DFT results

| Formula | Space group | Case | Theory | Remark | Result | observed |
|---|---|---|---|---|---|---|
| AuCr2GaO4 | No. 12 | - | MACE-MPA-0 (machine-learned potential) | not the ground state | Hill-averaged shear modulus GH 40.05 GPa; Hill Young's modulus EH 106.6 GPa | - |
| diiron phosphide | No. 225 | using the Ir2P cell parameters | PBE | - | theoretical band gap 0.0 eV | unstrained Fe2P (P-62m): band gap 0 eV (metallic, no gap) |
| K2ZnO2 | No. 71 | - | MACE-MPA-0 (machine-learned potential) | - | lowest zone-center optical phonon frequency (negative if imaginary) -124.4 cm-1 | - |
| La2OSe2 | No. 14 | under biaxial strain of -0.8% in the (001) plane | PBEsol | - | mean atomic volume 24 Å3/atom | - |
| W3Ta | P2/m | - | PBEsol | - | formation energy per atom -0.1 eV per atom | - |
| zircon-type scandium phosphate | No. 141 | -0.75% [110] uniaxial strain | PBEsol | - | total (electronic + ionic) dielectric constant 11 | - |
| ZrRuN2 | R-3m | - | PBEsol | - | lowest zone-center optical phonon frequency (negative if imaginary) 130.4 cm-1 | - |
| SrSbSe2Cl | - | sheet | PBE | - | electron affinity χ 5.0 eV | - |
| Na2Ta2O3S3 | R3 | - | PBE | - | formation energy per atom -1.6 eV per atom | - |
| MgB2H8 | P42nm | +0.5% biaxial strain in the (100) plane | optB86b-vdW | - | directional harmonic mean hole mass ⟨1/mh*⟩⁻¹ 1.951 m0 | - |
| Li8GeO6 | No. 185 | -0.5% [1-100] uniaxial strain | PBEsol | - | mean atomic volume 9 Å3/atom | unstrained Li8GeO6 (P63cm): volume 9.37 Å³/atom (diffraction) |
| Ge2Si3C3Sn2 | No. 160 | under biaxial strain of +2.4% in the (0001) plane | MACE-MPA-0 (machine-learned potential) | - | mean atomic volume 18 Å3/atom | - |
| ZrN | P63/mmc | +0.8% biaxial strain in the (0001) plane | PBEsol | - | out-of-plane strain normal to (0001) -0.358 % | - |
| MnGa2SiO6 | P-6m2 | at 6 GPa | PBEsol | - | cell length a 3.125 Å; lattice parameter c 11.86 Å; mass per unit volume 5.275 g cm⁻³; average nearest-neighbour interatomic distance 1.834 Å; minimum first-shell distance around Si 1.704 Å; distance from silicon to the furthest atom in its first coordination sphere 1.804 Å | - |
| PbAg4Sb2 | No. 166 | - | PET-MAD-S 1.6 (machine-learned potential) | without LO-TO splitting | highest Γ-point phonon frequency 133 cm-1 | - |
| indium oxide | No. 43 | - | PBE | doubtful | average nearest-neighbour interatomic distance 2.127 Å; cell length a 10.49 Å; mean bond length between the In site and its 4 nearest neighbours 2.188 Å | - |
| InGaPBi | No. 25 | - | PBEsol | - | mean atomic volume 28 Å3/atom | - |
| monoclinic germanium phosphide | - | - | rVV10 | - | Hill-averaged shear modulus GH 27.60 GPa; Hill Young's modulus EH 66.58 GPa | - |
| MgZn2O3 | No. 156 | - | PBE | - | mean atomic volume 12 Å3/atom | - |
| SnSiGe2 | No. 160 | - | PBE | - | cell length a 4.172 Å; lattice parameter c 20.53 Å; mass per unit volume 4.701 g cm⁻³; average nearest-neighbour interatomic distance 2.489 Å; minimum first-shell distance around Si 2.414 Å; distance from silicon to the furthest atom in its first coordination sphere 2.518 Å | - |
| trigonal iron phosphate | - | - | PBE0 | not the ground state | maximum spin magnetic moment on a single atom 4.205 Bohr magnetons | FePO4 (Pnma): ordered moment 4.15 μB (for Fe, at 2 K, by neutron diffraction, on a powder) |
| TaNb2C3 | P-3m1 | +0.8% biaxial strain in the (0001) plane | PBE | - | theoretical band gap 0.0 eV | - |
| ZrRe2O8 | P-3m1 | on the lattice of ZrMo2O8 | r2SCAN | - | theoretical band gap 0.0 eV | - |
| Ti4GaAl3 | No. 47 | +1.5% (010) biaxial strain, out-of-plane dimension fixed | PBE | - | theoretical band gap 0.0 eV | - |